Calculations on Cs₃Rh₂H₉ in P6₃/mmc with HSE06 hybrid DFT yield a computed lowest direct bandgap of 3.67 eV and a computed Eg^SOC of 3.61 eV. Calculations on Hg₂TeO₃ in Pma2 with HSE06 hybrid DFT yield a computed lowest direct bandgap of 3.12 eV, a computed Eg^SOC of 2.94 eV and a computed direct gap Eg,dir with spin-orbit coupling included of 3.06 eV. Calculations on Li₃Mn₂USe₆ in C2/m with HSE06 hybrid DFT yield a computed lowest direct bandgap of 1.19 eV. With HSE06 hybrid DFT, we obtain for Na₂MgSnBr₆ in R3 a computed lowest direct bandgap of 4.01 eV, a computed Eg^SOC of 3.80 eV and a computed direct gap Eg,dir with spin-orbit coupling included of 3.95 eV. Calculations on clinopyroxene SrCoGe₂O₆ with HSE06 hybrid DFT yield a computed lowest direct bandgap of 3.55 eV. With GW (G₀W₀@r²SCAN), we obtain for AgBiP₂S₆ in P1̄ a computed lowest direct bandgap of 2.28 eV, a quasiparticle weight at the valence band maximum of 0.76, a quasiparticle renormalization factor Z at the CBM of 0.79, a computed Eg^SOC of 1.74 eV and a computed direct gap Eg,dir with spin-orbit coupling included of 1.95 eV. Experiment gives it a band gap of 1.7 eV (powder, 295 K, diffuse reflectance). Calculations on BaMoO4 in I41/amd with GW (G₀W₀@r²SCAN) yield a computed lowest direct bandgap of 6.67 eV, a quasiparticle weight at the valence band maximum of 0.76, a quasiparticle renormalization factor Z at the CBM of 0.82, a computed Eg^SOC of 6.62 eV and a computed direct gap Eg,dir with spin-orbit coupling included of 6.67 eV. In the lab, BaMoO4 (scheelite, I41/a) shows an optical gap of 4.3 eV (powder, solid-state synthesis at 900 C, crystallite size 154 nm, UV-Vis absorption) and an optical gap of 4.5 eV (powder, ball-milled 5 h at 500 rpm, crystallite size 24 nm, UV-Vis absorption). Calculations on SrGe₂S₅ in Fd3̄m with HSE06 hybrid DFT yield a computed lowest direct bandgap of 3.28 eV and a computed Eg^SOC of 3.28 eV. Calculations on CaCd2Br6 in C2/m with r²SCAN+rVV10 yield a computed lowest direct bandgap of 3.64 eV. Calculations on K(NH₃)₂NH₂ in C222₁ with HSE06 hybrid DFT yield a computed lowest direct bandgap of 4.04 eV and a computed Eg^SOC of 4.01 eV. With HSE06 hybrid DFT, we obtain for BiInCl₆ in C2 a computed lowest direct bandgap of 4.73 eV, a computed Eg^SOC of 3.67 eV and a computed direct gap Eg,dir with spin-orbit coupling included of 3.79 eV. With r²SCAN+rVV10, we obtain for Ba2MgS2Cl2 in I4/mmm a computed lowest direct bandgap of 3.39 eV. With HSE06 hybrid DFT, we obtain for Cs₄Ru₂OCl₁₀ in Pbca a computed lowest direct bandgap of 1.66 eV and a computed Eg^SOC of 1.58 eV. With HSE06 hybrid DFT, we obtain for Co₂PoO₃Cl₂ in P2₁/m a computed lowest direct bandgap of 4.07 eV and a computed Eg^SOC of 3.55 eV. Calculations on KLaGeSe4 in P21 with HSE06 hybrid DFT yield a computed lowest direct bandgap of 2.59 eV and a computed Eg^SOC of 2.46 eV. With HSE06 hybrid DFT, we obtain for Ca₄Ta₂O₉ in P2₁/c a computed lowest direct bandgap of 5.62 eV, a computed Eg^SOC of 5.57 eV and a computed direct gap Eg,dir with spin-orbit coupling included of 5.58 eV. With HSE06 hybrid DFT, we obtain for CsAgMgTe₂ in I4̄m2 a computed lowest direct bandgap of 2.56 eV, a computed Eg^SOC of 2.32 eV and a computed direct gap Eg,dir with spin-orbit coupling included of 2.32 eV. Calculations on Cs₃KMn₂Br₈ in P3̄m1 with HSE06 hybrid DFT yield a computed lowest direct bandgap of 4.85 eV. Calculations on Nd₇VO₄Se₈ in Pbam with HSE06 hybrid DFT (remark: 4f levels left out) yield a computed lowest direct bandgap of 2.31 eV. With HSE06 hybrid DFT, we obtain for SnSiSe4 in P-42c a computed lowest direct bandgap of 1.30 eV, a computed Eg^SOC of 1.21 eV and a computed direct gap Eg,dir with spin-orbit coupling included of 1.25 eV. Calculations on C₁₂H₁₇AlK₄O₁₈ in P1̄ with HSE06 hybrid DFT yield a computed lowest direct bandgap of 6.23 eV and a computed Eg^SOC of 6.18 eV. With r²SCAN+U, we obtain for SrMnF4 in Cmcm a computed lowest direct bandgap of 3.44 eV. With r²SCAN+rVV10, we obtain for MgTcBr₆ in P3̄1m a computed lowest direct bandgap of 1.58 eV. Calculations on Rb₃Na₃CdBr₈ in R3̄m with r²SCAN+rVV10 yield a computed lowest direct bandgap of 3.91 eV.